Simulation summary

formula, symmetry, case, functional, remark, result, measured
Hg3Se2Te, P3m1, -, PBEsol, -, volume 30.8 Å³ per atom, -
VTaHfC3, P3m1, -, LDA (VWN), -, calculated band gap 0.00 eV, -
Cd4CF4, I4/mmm, -, SevenNet-l3i5 (machine-learned potential), -, formation energy -1.18 eV per atom, -
Pt3Ni3As2, P-4m2, -, PET-OMat-S (machine-learned potential), -, volume 14.0 Å³ per atom, -
CGeSi14, P-42m, -, MACE-MPA-0 (machine-learned potential), -, volume 19.1 Å³ per atom, -
MoCu5, Cm, -, PBE, -, calculated band gap 0.00 eV, -
BiSb3Se4Te2, -, "2D sheet, strained +1.6% along both in-plane axes", PBEsol, -, ionization potential 5.71 eV, -
Mo3CrCN3, Pm, at p = 1.5 GPa, SCAN, -, density of states within about 0.2 eV of the Fermi level 0.522 states/eV per atom, -
Ge3Si3N8, P-6, "biaxial ε∥ = -1.6%, (0001) plane", PBEsol, -, mean electron effective mass 0.39 electron masses, -
NiMn2Zn, P4/mmm, -, PBEsol, -, longitudinal speed of sound in a polycrystal 5.412 km/s; transverse speed of sound in a polycrystal 2.826 km/s; elastic Debye temperature 408.0 K, -
BaPSe3, P21/c, +1.6% uniaxial strain along [001], HSE06@PBE, -, calculated smallest direct gap 3.132 eV, -
LiLaPbP2, Pmmm, "biaxial ε∥ = -0.75%, (001) plane", PBE, -, volume 22.0 Å³ per atom, -
Al4PAs2Sb, P3m1, -, GFN1-xTB (tight binding), -, volume 22.4 Å³ per atom, -
WVS2Se2, P-3m1, -, PBE+D3(BJ), -, calculated band gap 0.00 eV, -
WMoSe4, -, "2D sheet, strained +1% along both in-plane axes", r²SCAN, -, electron affinity 4.04 eV, -
Ge2SiN4, Cc, "biaxial ε∥ = -1%, (001) plane", PBEsol, -, "mean in-plane stress, positive in tension -4.586 GPa", -
Mg3ZnSe4, R-3m, -, PET-OMat-S (machine-learned potential), -, volume 20.6 Å³ per atom, -
InGaS3, R32, -, PBEsol, -, volume 19.9 Å³ per atom, -
HfSn3O8, P-42m, -, GW (G0W0 from PBE), -, calculated band gap 2.89 eV, -
α-quartz SiO2, P3_121, "biaxial ε∥ = +0.75%, (0001) plane", r²SCAN, doubtful, hole mass (harmonic mean over directions) 3.485 m_e, -
TiAu, Pmma, at p = 9 GPa, PBEsol, -, volume 15.4 Å³ per atom, TiAu (Pm-3m) at ambient pressure: volume = 17.23 Å³/atom (diffraction)
Ge2SbAsTe5, P3m1, "biaxial ε∥ = +0.75%, (0001) plane", HSE06@PBE, "doubtful: the step to a band edge, which was taken from another method's bands, may not hold here", calculated band gap 0.35 eV, -
Ti2TaMoCo8, P3m1, -, PBE, -, density of states within about 0.4 eV of the Fermi level 1.507 states/eV per atom; spin polarisation near the Fermi level -9.61 %; largest spin moment on one atom 1.038 μB, -
rock-salt InN, Fm-3m, -, CHGNet 0.3.0 (machine-learned potential), -, volume 13.2 Å³ per atom, InN (P63mc): volume = 15.39 Å³/atom (diffraction)